Compound & Symmetry & Case & Theory & Remark & Result & observed \\
\hline
YZr3N4 & Cmmm & neutral N vacancy (next to 2 Y and 4 Zr), 32-atom cell, from the pure elements & DFT-HSE06 & doubtful: it includes the strain energy of another functional's geometry & formation energy 3.77 eV & - \\
cesium mercury bismuth fluoride (CsHgBiF₆) & P312 & (112̄0) facet, 12.5 Å thick & DFT (LDA) & - & theoretical band gap 3.77 eV & - \\
(100)-oriented ordered Mg₀.₄Cd₀.₂Zn₀.₄Se surface & Imm2 & 8.2 Å thick & DFT-PBEsol & - & ionization energy 5.91 eV & - \\
Sc2Ni3Sn2 & R3m & neutral Sc vacancy (13-fold site), 28-atom cell, from the pure elements & MACE-MPA-0 (machine-learned potential) & - & formation energy 3.24 eV & - \\
Mn-Ni compound MnNi₄ & C2/m & - & PBEsol+DMFT & - & largest lasting moment of a d shell in the paramagnet 3.177 μB; largest instantaneous moment of a d shell 3.433 μB & - \\
ZrCr6P4 & P-6m2 & neutral Zr-on-Cr antisite (11-fold site), 33-atom cell & DFT-PBEsol & doubtful & density of states within about 0.4 eV of the Fermi level 0.900 states/eV per atom; spin polarisation near the Fermi level 8.16 %; net spin moment of the cell 4.178 μB; largest spin moment on one atom 0.902 μB & - \\
Sc-Ag-Zn compound Sc₄AgZn₅ & P4/mmm & neutral vacant Zn site (VZn) (site 2 of 3), calculated in a cell of 40 atoms & DFT-PBEsol & - & density of states within about 0.4 eV of the Fermi level 0.766 states/eV per atom & - \\
SnGeTe₃ & P3̄1m & - & BEEF-vdW & - & lowest optical phonon at the zone centre (negative if imaginary) 20.65 cm⁻¹ & - \\
Ca2BiSb & R3m & (11-20) surface, 9.8 Å film & DFT-PBEsol & - & surface energy 0.71 J/m² & - \\
InGaSbBi & I2₁2₁2₁ & - & rSCAN & doubtful: it includes the strain energy of another functional's geometry & formation energy -0.12 eV per atom & - \\
Mg-Ir compound MgIr₄ & I4/m & (110) facet, 17.2 Å thick & r2SCAN+rVV10 & - & density of states within about 0.2 eV of the Fermi level 0.714 states/eV per atom & - \\
ordered Mg₀.₂Cd₀.₈Se₀.₂Te₀.₈ & Cm & - & DFT-r2SCAN & - & lattice constant a 7.910 Å; lattice constant b 4.567 Å; lattice constant c 18.80 Å & - \\
GaSBr & Pmn21 & sheet, 2 layers & HISS+SOC & - & theoretical smallest direct gap 3.990 eV & - \\
Ag-Al compound Ag₄Al₇ & P1 & neutral vacant Ag site (VAg) (site 4 of 4), supercell size: 33 atoms, chemical potential limit: Al-rich & DFT (LDA) & doubtful: it includes the strain energy of another functional's geometry & formation energy 0.74 eV & - \\
zirconium palladium aluminum antimonide (Zr₂Pd₂AlSb) & I4̄2d & - & DFT-r2SCAN & - & bulk modulus 128 GPa & - \\
Co-Pd-Ni compound CoPdNi₂ & P6̄m2 & Cu-for-Pd substitution (CuPd), on 1 of 9 sublattice sites & MACE-MPA-0 (machine-learned potential) & - & substitution energy -0.24 eV & - \\
HfPtGe & P-62m & (10-10) surface, 17.4 Å film & r2SCAN+SOC & - & work function 3.57 eV & - \\
AgAlSe2 & R-3m & - & DFT-PBEsol & - & theoretical smallest direct gap 1.337 eV & AgAlSe2 (I-42d): band gap 2.5 eV \\
calcium platinum germanide (CaPt₄Ge₂) & P4₂/mnm & neutral Ge interstitial (Geᵢ), vs. pure elements, 28 atoms/cell & DFT-HSE06 & doubtful: it includes the strain energy of another functional's geometry & formation energy 2.06 eV & - \\
Mn-Co-Pt compound Mn₆CoPt & P4/mmm & neutral vacant Mn site (VMn) (next to 2 Co, 8 Mn and 2 Pt), vs. pure elements, 32 atoms/cell & BEEF-vdW & doubtful: it includes the strain energy of another functional's geometry & formation energy -1.83 eV & - \\
Sc-V-Au compound ScVAu₄ & P4/mmm & neutral vacant Sc site (Va_Sc), vs. pure elements, 24 atoms/cell & DFT-HSE06 & doubtful: it includes the strain energy of another functional's geometry & formation energy 3.61 eV & - \\
Cs-Li-Tl-Bi compound CsLiTlBi & R3m & neutral Bi interstitial (Biᵢ), calculated in a cell of 32 atoms & DFT-r2SCAN & - & largest shift of a host atom 1.298 Å & - \\
Cs-Ga compound Cs₂Ga₃ & I4/mmm & - & BLYP & doubtful: it includes the strain energy of another functional's geometry & formation energy -0.21 eV per atom & - \\
lithium gold sulfide (LiAuS₂) & C2/m & (100) facet, 16.8 Å thick & AM05 & - & ionization energy 5.66 eV & - \\
Ir2CoAl & P3m1 & (11-20) surface, 4.1 Å film & DFT-HSE06 & - & density of states within about 0.2 eV of the Fermi level 0.373 states/eV per atom; spin polarisation near the Fermi level 32.30 %; largest spin moment on one atom 2.143 μB & - \\
Y-Rh-Au compound YRhAu₂ & I4̄m2 & neutral Y-on-Au antisite defect (YAu) (site 2 of 2), vs. pure elements, 32 atoms/cell & DFT-HSE06 & doubtful: it includes the strain energy of another functional's geometry & formation energy 0.31 eV & - \\
Nb-W-Mo compound NbW₂Mo₈ & C2/m & (001) facet, 11.9 Å thick & r2SCAN+SOC & - & work function 3.99 eV & - \\
(010)-oriented InSeO₃F surface & P1̄ & 12.4 Å thick & DFT-PBEsol & - & electron affinity 4.47 eV & - \\
calcium yttrium silver sulfide (Ca₃Y₃AgS₈) & R3̄m & neutral vacant Ca site (VCa), calculated in a cell of 30 atoms & MS1 & doubtful & theoretical widest gap near the Fermi level 0.319 eV & - \\
Fe-Pd-Au compound Fe₂Pd₆Au & Fmmm & (001) facet, 11.7 Å thick & DFT-PBEsol & - & magnetic moment 0.94 μB per atom & - \\
Mg-Y-Pd compound MgYPd₂ & P4/mmm & (110) facet, 9.5 Å thick & r2SCAN+D3(BJ) & - & work function 3.57 eV & - \\
V-Pd compound V₂Pd₅ & C2/c & (001) facet, 7.0 Å thick & DFT-PBEsol & - & mean distance to the nearest neighbour 2.480 Å; distance between the film's outermost nuclei 6.072 Å; shortest distance between two atoms 2.391 Å & - \\